r2SCAN gives ScSbO4 in P21/c, #14 (T/K = 600) a phonon frequency at 50% of cumulative κ_lat (grain size 100 nm) of 114 cm-1 and a phonon frequency at 90% of cumulative κ_lat (grain size 100 nm) of 306 cm-1.

r2SCAN predicts that La7Ni3 in P63mc, #186 has a ħω_ph at 50% of cumulative ρ(77 K) of 6.5 meV.

r2SCAN predicts that wurtzite-derived Zn2PN3 has a N a-axis RMS displacement at 298 K of 0.064 Å, a root mean square displacement (RMSD) of N along the crystallographic b axis at 298 K of 0.063 Å and a u_rms of N along c at 298 K of 0.064 Å.

PBEsol with spin–orbit coupling gives La2NiSb4 in P-4m2, #115 a free-carrier plasma frequency of 3.3 eV, a Fermi velocity v_F (rms) of 0.46 ×10⁶ m/s, a Fermi-level density of states g(E_F) summed over spin of 0.54 per eV per atom, an Eliashberg coupling constant λ of 0.39, a transport e-ph coupling strength (λ_tr) of 0.41 and a phonon energy at which the cumulative transport electron-phonon coupling reaches half its total of 12 meV.

r2SCAN+rVV10 gives ordered Ba0.5Sr0.5S in P4/nmm, #129 (T/K = 300) a κ_L,a of 6.0 W/m·K, a lattice thermal conductivity κ_l in the b direction of 6.0 W/m·K and a phonon thermal conductivity parallel to c of 4.0 W/m·K.

r2SCAN predicts that Ba2TeO5 in C2, #5 has a NLO coefficient d_powder of 0.88 pm/V, a maximum SHG coefficient d for parallel pump and harmonic polarizations of 1.48 pm/V and a Miller's delta of 0.114 pm/V.

r2SCAN gives IrSbTe in P213, #198 (remark: without LO-TO splitting) an ω_max(Γ) of 207 cm-1.

HSE06 with spin–orbit coupling gives valence-band holes in Cs2LiY(BH4)6 in Fm-3, #202 a Seebeck coefficient S at T = 300 K and doping concentration 1e+18 cm⁻³ of 672 μV/K, a Seebeck coefficient S at T = 300 K and doping concentration 1e+19 cm⁻³ of 474 μV/K, a Seebeck coefficient S at T = 300 K and doping concentration 1e+20 cm⁻³ of 280 μV/K and a Seebeck coefficient S at T = 300 K and doping concentration 1e+21 cm⁻³ of 112 μV/K.

r2SCAN with spin–orbit coupling gives conduction-band electrons in beta-Ba3Y(BO3)3 a highest power factor normalised by the relaxation time at 300 K of 12 ×10¹⁰ W/(m K² s), a highest power factor normalised by the relaxation time at 600 K of 20 ×10¹⁰ W/(m K² s) and a highest power factor normalised by the relaxation time at 900 K of 22 ×10¹⁰ W/(m K² s).

r2SCAN gives 2H-gallium arsenide a mean α_L (1000 K) of 7.2 ppm/°C and a mean α_L (1300 K) of 7.2 ppm/°C.

r2SCAN+rVV10 predicts that InAlS3 in Cmc21, #36 (T/K = 300) has a phonon frequency at 50% of cumulative κ_lat (grain size 100 nm) of 57 cm-1 and a phonon frequency at 90% of cumulative κ_lat (grain size 100 nm) of 178 cm-1.

r2SCAN gives Cs2Mo3O9(TeO3) in P63, #173 an optical dielectric constant of 4.12, an ε_0 − ε_∞ of 9.06, a RI of 2.03, a birefringence of 0.130, a normal-incidence reflectance below the band gap of 0.116 and an α_e of 35.8 Å³ per formula unit. When it is measured, the size of the birefringence is 0.184 (for light of 546.1 nm).